compound & space group & case & method & result & experiment \\
\hline
Fe4Ni3Cu & I4/mmm & - & DFT-r2SCAN & largest local moment 2.94 Bohr magnetons; magnetic polarization J 1.75 T; modulus of the electron spin polarization P(EF) 47 %; energy of the lowest non-ferromagnetic order relative to the ferromagnetic state 126 meV per magnetic atom & - \\
Ti4SiN3 & P63/mmc & - & DFT-r2SCAN & magnetic moment per atom 0.00 Bohr magnetons per atom & - \\
oxygen difluoride & Imm2 & - & r2SCAN+rVV10 & magnetic moment per atom 0.00 Bohr magnetons per atom & - \\
(0001) SiS2F12 surface & R-3 & - & r2SCAN+rVV10 & surface energy γ 0.08 J m-2 & - \\
Sc2GaAl5 & P4/mmm & (112) surface & r2SCAN+rVV10 & surface energy γ 1.45 J m-2 & - \\
Ba4Al4Ge3Si & P63/mmc & - & isotropic Eliashberg theory in r2SCAN & isotropic Eliashberg Tc 5.6 K & - \\
CoIrAl6 & P-6m2 & - & DFT-r2SCAN & magnetic moment per atom 0.00 Bohr magnetons per atom & - \\
Y4Se3S & I4/mmm & - & PBEsol with the coupling to phonons & electronic specific heat coefficient γ 15.66 mJ/(mol K²) & - \\
Mg2NiCuGeP & Pmm2 & - & DFT-PBEsol & mean atomic volume 15.0 Å3/atom & - \\
SmSbS3 & Pnma & - & HSE06+D3 & D_calc 5.72 g/cm³; energy relative to competing phases 66 meV/atom & - \\
Ba7Bi6InO21 & R-3 & - & DFT-r2SCAN & spectral width of the transparent region above the lowest plasmon frequency 0.80 eV; width of the photon-energy interval showing hyperbolic behaviour 0.00 eV; C* (CIE L*C*h) 17; CIELAB L* 32; a* (redness/greenness) -5; CIELAB yellow-blue coordinate b* -16 & - \\
CuTa3O8 & P21/c & - & DFT-r2SCAN & magnetic moment per atom 0.00 Bohr magnetons per atom & - \\
Li4Be2P2S & P-3m1 & - & HSE06+D3 & mean atomic volume 12.9 Å3/atom & - \\
phosphorus oxynitride & P212121 & - & DFT-r2SCAN & mean atomic volume 13.0 Å3/atom & - \\
Mg8Ti4O7N5 & C2/m & - & r2SCAN, for the best-conducting or the mean polarisation & lowest plasmon excitation energy (polarization-averaged or polarized along the best-conducting direction) 1.77 eV & - \\
SrWO2N & Pmma & - & DFT-r2SCAN & smallest eigenvalue of the plasma frequency tensor 3.41 eV; second-largest principal plasma energy ħω_p as a fraction of the largest 0.87; integrated solar absorptance A_sol of an optically flat surface 51 %; visible light transmittance of a film 10 nm thick 66 %; negative of the ratio of the real to the imaginary part of the permittivity at 633 nm 0.22; reflectance at 633 nm 54 % & - \\
ZrIBr & Pnnm & - & DFT-HSE06 & calculated band gap 0.97 eV & - \\
CuGaAlF7 & P-1 & - & r2SCAN+D4 & elastic shear modulus 29 GPa; modulus of elasticity 67 GPa & - \\
LaLuTe2 & R-3m & spin-orbit: if heavy & the Boltzmann equation for a metal (r2SCAN, scaled by Ziman's formula, with PBEsol's spin-orbit correction) & ρph(77 K) from Ziman's formula (r2SCAN, with any SOC correction) 9.08 μΩ cm & - \\
Sc3BiN & Pm-3m & - & DFT-r2SCAN & elastic shear modulus 53 GPa; modulus of elasticity 137 GPa & - \\
Ca2Al3O6 & I-43m & - & HSEsol & mean atomic volume 16.3 Å3/atom & - \\
Cs8KYZr3Sb8 & C2 & - & an independent-particle absorption spectrum (r2SCAN, shifted to HSE06's gap) & threshold energy hν for an absorption coefficient of 1 per micron 1.21 eV; Δn(ω→0) in the IPA 0.605; polarization anisotropy of the absorption onset 0.53 eV; n(0) (IPA) 2.61; ε∞ (IPA) 6.83; theoretical maximum solar cell efficiency for a film 100 nm thick 23.8 % & - \\
Ge2SeS & Pmc21 & - & r2SCAN+D4 & formation energy from the elements -0.25 eV per atom & - \\
Rb2TiAs2 & Ibam & - & DFT-HSE06 & calculated band gap 0.92 eV & - \\
BaS9 & P1 & - & DFT-r2SCAN & mean atomic volume 29.8 Å3/atom & - \\
(1 1 0) rutile tin dioxide surface & P42/mnm & - & r2SCAN+rVV10 & valence band maximum below the vacuum level 7.69 eV & SnO2 (rutile, P42/mnm): ionisation energy = 8.5 eV \\
TeSe2 & R-3m & - & r2SCAN+rVV10 & K0 30 GPa & - \\
KMg2BiSe & Cmcm & - & DFT-HSE06 & calculated band gap 1.88 eV & - \\
Ba2InUS6 & P21/c & - & r2SCANh & formation energy from the elements -1.87 eV per atom & - \\
(1 1 0) WOs2Al3Ge2 surface & P4/mmm & - & DFT-r2SCAN & surface energy γ 1.96 J m-2 & - \\
LiTmMgS3 & Imm2 & - & r2SCAN+rVV10 & formation energy from the elements -1.99 eV per atom & - \\
TlInGaPb3 & Pmmn & - & a learned potential, harmonic, on a structure that the potential relaxed and DFT didn't & frequency of the softest zone-centre optic mode with a machine-learning interatomic potential (negative when imaginary) -17 cm-1; maximum phonon frequency at Γ from a machine-learned interatomic potential (no NAC) 154 cm-1; minimum phonon frequency over cell-doubling q-points with a machine-learned interatomic potential (negative values denote imaginary frequencies) -52 cm-1; most negative phonon frequency (MLIP, 0 if no imaginary modes) -52 cm-1; MLIP maximum phonon frequency 157 cm-1 & - \\